alpha-NbO2 in I4_1/a, +2.4% shear strain between [001] and [110] by r²SCAN (remark: without LO-TO splitting) -> maximum zone-center phonon frequency (no LO-TO splitting) 778 cm^-1
C21H12OSe2 in P2/c by r²SCAN+D3(BJ) (remark: doubtful: the cells may differ in a second way, such as a distortion that only some of them made, so their differences needn't come from the stated change; without LO-TO splitting) -> maximum zone-center phonon frequency (no LO-TO splitting) 3200 cm^-1
Ta5Nb2 in I4/mmm by PET-OMAD-S (machine-learned potential) (remark: without LO-TO splitting) -> maximum zone-center phonon frequency (no LO-TO splitting) 191 cm^-1
RbNa2VO4 in I-42m by PET-MAD-S 1.6 (machine-learned potential) (remark: without LO-TO splitting) -> maximum zone-center phonon frequency (no LO-TO splitting) 819 cm^-1
Sc2In2AlN5 in R3m by PET-OMAD-S (machine-learned potential) (remark: without LO-TO splitting) -> maximum zone-center phonon frequency (no LO-TO splitting) 656 cm^-1
PdAg6 in R-3m by EAM (force field) (remark: without LO-TO splitting) -> maximum zone-center phonon frequency (no LO-TO splitting) 157 cm^-1
Al7PAs4Sb2 in R3m by PET-MAD-S 1.6 (machine-learned potential) (remark: without LO-TO splitting) -> maximum zone-center phonon frequency (no LO-TO splitting) 438 cm^-1
Sr2MgGeN in P21/m by PBEsol (remark: without LO-TO splitting) -> maximum zone-center phonon frequency (no LO-TO splitting) 496 cm^-1
Ru8Al in I4/mmm by PET-OMat-S (machine-learned potential) (remark: without LO-TO splitting) -> maximum zone-center phonon frequency (no LO-TO splitting) 360 cm^-1
Fe3SnS2 in P6_3/mmc by rVV10 (remark: without LO-TO splitting) -> maximum zone-center phonon frequency (no LO-TO splitting) 344 cm^-1
Pt4Cd3Al in I4/mmm by PBEsol (remark: without LO-TO splitting) -> maximum zone-center phonon frequency (no LO-TO splitting) 253 cm^-1
Ta5Cu in C2/m by PBEsol (remark: without LO-TO splitting) -> maximum zone-center phonon frequency (no LO-TO splitting) 219 cm^-1
C14H8N2 in P21, at 1.5 GPa by rVV10 (remark: doubtful: this method may have relaxed the cell to another structure than the given one; without LO-TO splitting) -> maximum zone-center phonon frequency (no LO-TO splitting) 3169 cm^-1
Sn3As4 in P-43m, at 3 GPa by LDA (remark: without LO-TO splitting) -> maximum zone-center phonon frequency (no LO-TO splitting) 237 cm^-1
Cd5Hg2Se7 in R3m by PET-MAD-S 1.6 (machine-learned potential) (remark: without LO-TO splitting) -> maximum zone-center phonon frequency (no LO-TO splitting) 192 cm^-1
Ti5Ir3 in Im-3m by HSE06 (remark: without LO-TO splitting) -> maximum zone-center phonon frequency (no LO-TO splitting) 307 cm^-1
RbMnC3N3 in Fm-3m by SevenNet-0 (machine-learned potential) (remark: without LO-TO splitting) -> maximum zone-center phonon frequency (no LO-TO splitting) 1987 cm^-1
C10H4Br4N2 in Cc by r²SCAN+D3(BJ) (remark: without LO-TO splitting) -> maximum zone-center phonon frequency (no LO-TO splitting) 3211 cm^-1
Na2AgF3 in P-3m1 by WC (remark: without LO-TO splitting) -> maximum zone-center phonon frequency (no LO-TO splitting) 361 cm^-1
ZrAgIn in P-62m by PET-MAD-S 1.6 (machine-learned potential) (remark: without LO-TO splitting) -> maximum zone-center phonon frequency (no LO-TO splitting) 174 cm^-1
AgSbS16F6 in C2/c, at 1.5 GPa by rVV10 (remark: without LO-TO splitting) -> maximum zone-center phonon frequency (no LO-TO splitting) 592 cm^-1
K2PdS2 in Cmc2_1 by r²SCAN (remark: without LO-TO splitting) -> maximum zone-center phonon frequency (no LO-TO splitting) 325 cm^-1
Ti4GaC2S in P-6m2 by MACE-MPA-0 (machine-learned potential) (remark: without LO-TO splitting) -> maximum zone-center phonon frequency (no LO-TO splitting) 514 cm^-1
cubic BaTiO3 in Pm-3m by r²SCAN+D3(BJ)-ATM (remark: without LO-TO splitting) -> maximum zone-center phonon frequency (no LO-TO splitting) 474 cm^-1; vs measured: BaTiO3 (P4mm): highest zone-centre phonon 515 cm⁻¹ (single crystal, Raman)
Co2Pd3 in C2/m by MACE-MPA-0 (machine-learned potential) (remark: without LO-TO splitting) -> maximum zone-center phonon frequency (no LO-TO splitting) 202 cm^-1
Fe3Rh2 in P4/mmm by MACE-MPA-0 (machine-learned potential) (remark: without LO-TO splitting) -> maximum zone-center phonon frequency (no LO-TO splitting) 248 cm^-1
Sb2GaPAs2 in Imm2 by r²SCAN (remark: doubtful: it relaxed to a cell whose proportions differ from the given one's by over 8%; without LO-TO splitting) -> maximum zone-center phonon frequency (no LO-TO splitting) 354 cm^-1
Dy3Zn3Si2Ge in P-62m by MACE-MPA-0 (machine-learned potential) (remark: without LO-TO splitting) -> maximum zone-center phonon frequency (no LO-TO splitting) 257 cm^-1
RbAlP in C2/m by PET-MAD-S 1.6 (machine-learned potential) (remark: without LO-TO splitting) -> maximum zone-center phonon frequency (no LO-TO splitting) 360 cm^-1
MgZn5Se6 in P3m1 by PBEsol (remark: without LO-TO splitting) -> maximum zone-center phonon frequency (no LO-TO splitting) 324 cm^-1
NbWMoS6 in P3m1 by rVV10 (remark: without LO-TO splitting) -> maximum zone-center phonon frequency (no LO-TO splitting) 429 cm^-1
Y2Ru3Au in R-3m by PET-OMat-S (machine-learned potential) (remark: without LO-TO splitting) -> maximum zone-center phonon frequency (no LO-TO splitting) 251 cm^-1